When NaCl-type silver monochloride (+1.6% equibiaxial strain in (111)) is calculated with DFT-r2SCAN, the energy relative to the unstrained structure is 0.795 meV atom⁻¹ and the average in-plane stress (tensile positive) is 0.440 GPa. We ran DFT-PBEsol on TiNbCN (P4/mmm, No. 123) and found that its average volume per atom is 10.2 Å^3/atom. When tantalum tungsten carbide (Ta3W2C5) (Immm, No. 71) (-0.5% equibiaxial strain in (001)) is calculated with DFT-r2SCAN, the average DOS within approximately ±0.2 eV of the Fermi level is 0.369 states/eV per atom. We ran DFT-PBEsol on M'-YTaO4 (P2/c) and found that its average volume per atom is 12.1 Å^3/atom. In the lab, it shows a volume of 12.25 Å³/atom (diffraction). We ran revPBE on LiIn intermetallic (Pm-3m, No. 221) and found that its formation enthalpy is -0.28 eV/atom. We ran PET-OMAD-S (machine-learned potential) on Cu3Au-type TiZn3 and found that its formation enthalpy is -0.22 eV/atom. We ran DFT (LDA) on Co9PtNi2 intermetallic (P4/mmm, No. 123) (+3% equibiaxial strain in (001)) and found that its average DOS within approximately ±0.4 eV of the Fermi level is 1.223 states/eV per atom, its near-E_F spin polarization is -57.53 % and its highest spin magnetic moment among all atomic sites is 1.691 μB. When hafnium titanate (Pmc2_1, No. 26) (-1.5% equibiaxial strain in (100)) is calculated with DFT-r2SCAN, the lattice parameter along the a axis is 3.876 Å, the cell length b is 9.191 Å, the lattice parameter c is 6.042 Å, the ρ is 4.480 g/cm^3, the ⟨d_NN⟩ is 1.895 Å and the min. Hf–1NN distance is 1.921 Å. In the lab, unstrained HfTiO4 (Pbcn) shows a density of 7.21 g/cm³. When hexagonal dysprosium manganite (P6_3cm, No. 185) is calculated with PBE+U, the lattice parameter along the a axis is 6.222 Å and the lattice parameter c is 11.54 Å. Measurements on DyMnO3 (P63cm) find a = 6.182, c = 11.45 Å (hexagonal). When Mg2SnSiN4 (I-4, No. 82) (+1% equibiaxial strain in (001)) is calculated with DFT-PBEsol, the lattice parameter along the a axis is 4.758 Å, the lattice parameter c is 8.671 Å, the ρ is 4.254 g/cm^3, the ⟨d_NN⟩ is 1.889 Å, the min. N–1NN distance is 1.767 Å and the maximum first-shell bond length around nitrogen is 1.767 Å. We ran PW91 on a sheet of HfSnSe4 (+1% biaxial strain in its plane) and found that its E_vac − E_F is 6.00 eV. We ran vdW-DF-cx on Sn3SiO8 (R-3, No. 148) (uniaxial strain ε = +3% along [11-20]) and found that its average volume per atom is 10.6 Å^3/atom. When Ga3AlN4 (P3m1) is calculated with HSE06@PBE, the calculated minimum direct band gap is 3.630 eV. As measured, Ga3AlN4 (alloy, P63mc) has a band gap of 3.95 eV (film, 106 nm, 300 K, spectroscopic ellipsometry). We ran GFN1-xTB (tight binding) on SiGe (P6_3mc, No. 186) (-1.5% equibiaxial strain in (11-20)) and found that its energy relative to the unstrained structure is 4.841 meV atom⁻¹ and its average in-plane stress (tensile positive) is -2.205 GPa. When zirconium titanium nitride (ZrTiN2) (P4/mmm, No. 123) is calculated with PET-OMat-S (machine-learned potential), the formation enthalpy is -1.73 eV/atom. We ran LAK on MnFePtNi5 intermetallic (Pmmm, No. 47) (remark: doubtful: it includes the strain energy of another functional's geometry) and found that its formation enthalpy is -0.26 eV/atom.